Calculated properties

According to r2SCANh, trigonal YGa₄AlAs₆ (P3m1) has a calculated smallest valence-to-conduction band gap at the same k-point of 1.362 eV.
At the SevenNet-0 (machine-learned potential) level, monoclinic Ca₂SiF₈ (C2/m) shows a Voigt–Reuss–Hill shear modulus of 22.57 GPa, a Young's modulus (Voigt–Reuss–Hill average) of 60.20 GPa, a Poisson's ratio (Hill) of 0.334, a polycrystalline longitudinal sound velocity of 5.427 km s⁻¹, a polycrystalline shear wave velocity of 2.712 km s⁻¹ and a Debye temperature derived from elastic moduli of 387.2 K.
At the HSEsol level, LaNiCu2 (R3m) shows an average volume per atom of 17.6 A^3/atom.
According to HSE06, tetragonal Sr₂AlO₃H (I4mm) (+1.5% biaxial strain in the (110) plane) has a calculated bandgap energy of 5.21 eV.
According to PET-MAD-S 1.6 (machine-learned potential), hexagonal SrMgAl₄ (P6/mmm) has a lowest ω_opt(Γ) (< 0 if imaginary) of 103.1 cm⁻¹.
At the PBEsol level, tetragonal Sc₂Au₂CdCu (I4/mmm) shows a D(E) averaged from about 0.4 eV below to about 0.4 eV above E_F of 0.325 states/eV per atom, a Voigt–Reuss–Hill shear modulus of 45.62 GPa, a Young's modulus (Voigt–Reuss–Hill average) of 121.1 GPa, a second-order elastic constant C11 of 219.2 GPa, a second-order elastic constant C12 of 39.68 GPa and a second-order elastic constant C13 of 80.15 GPa.
According to HSE06, tetragonal Y₃RhZn₂ (P4/mmm) has a bulk modulus B_0 of 73 GPa.
At the HSE06 level, orthorhombic Cu₂SiS₃ (Imm2) shows a calculated bandgap energy of 1.15 eV. Experimentally, Cu2SiS3 (phase not stated) has a band gap of 2.56 eV.
At the PBEsol level, rhombohedral Al₃Ga₂As₅ (R3m) shows an electron effective mass m* of 0.07 mₑ.
At the PBEsol level, SrAlInSnO6 (R3) shows a Voigt–Reuss–Hill shear modulus of 67.02 GPa, a Young's modulus (Voigt–Reuss–Hill average) of 174.9 GPa, a second-order elastic constant C11 of 278.3 GPa, a second-order elastic constant C12 of 126.1 GPa, a second-order elastic constant C13 of 81.74 GPa and a second-order elastic constant C33 of 225.8 GPa.
At the PBEsol level, cubic VF₃ (Pm-3m) shows an average volume per atom of 14.1 A^3/atom. In experiments on VF3 (R-3c), the volume is 12.95 Å³/atom (diffraction).
According to HSE06, rhombohedral HgMn₃S₂Te₂ (R3m) (remark: not the ground state) has a ΔH_f of -0.75 eV per atom.
At the PET-MAD-S 1.6 (machine-learned potential) level, orthorhombic MgO₂ (Pnnm) shows a lattice thermal conductivity (κ_xx + κ_yy + κ_zz)/3 at 300 K of 39.02 W/mK and an orientation-averaged phonon thermal conductivity at 300 K for isotopically pure material of 41.05 W/mK.
According to PET-OMAD-S (machine-learned potential), MgSnO3 (R3c) (remark: without LO-TO splitting) has a highest optical phonon frequency at Γ of 660 cm⁻¹.
At the HSE06 level, hexagonal TiPdS₂ (P-6m2) (remark: without LO-TO splitting) shows a highest optical phonon frequency at Γ of 483 cm⁻¹.
According to r2SCAN, orthorhombic SrCaMgAsP (Cmc2₁) has an electron effective mass m* of 0.36 mₑ.
At the PBEsol level, Sr3Ga2SnSi (Imm2) shows a ΔH_f of -0.57 eV per atom.
According to r2SCAN, Sn5S4Te (C2/m) has an average volume per atom of 26.2 A^3/atom.
According to HSE06, MgHfAs2 (R-3m) has a ΔH_f of -0.91 eV per atom.
At the B3LYP level, trigonal Cd₂ZnTe₃ (P3m1) (-0.5% biaxial strain in the (0001) plane) shows a calculated bandgap energy of 1.74 eV.
According to r2SCAN, tetragonal AgHg₂AlSe₄ (I-42m) has a ΔH_f of -0.49 eV per atom.
According to PBEsol, trigonal ZrNbAlC (P-3m1) has a lowest ω_opt(Γ) (< 0 if imaginary) of 75.69 cm⁻¹, a 300 K lattice-scattering resistivity in the basal plane of 29.48 μΩ-cm, a 300 K lattice-scattering resistivity along c of 51.80 μΩ-cm, an electron-phonon coupling parameter of 0.236 and an electronic MFP λ_e (T = 300 K) of 8.660 nm.
According to LAK, tetragonal LaSi₂NbO₈ (I-4m2) has a calculated smallest valence-to-conduction band gap at the same k-point of 2.807 eV.
At the HSEsol level, tetragonal GdSnN (P4/nmm) (at 0.5 GPa) shows a D(E) averaged from about 0.2 eV below to about 0.2 eV above E_F of 0.365 states/eV per atom, a spin polarization near E_F of 34.94 % and a maximum atom-resolved spin moment of 6.917 Bohr magnetons.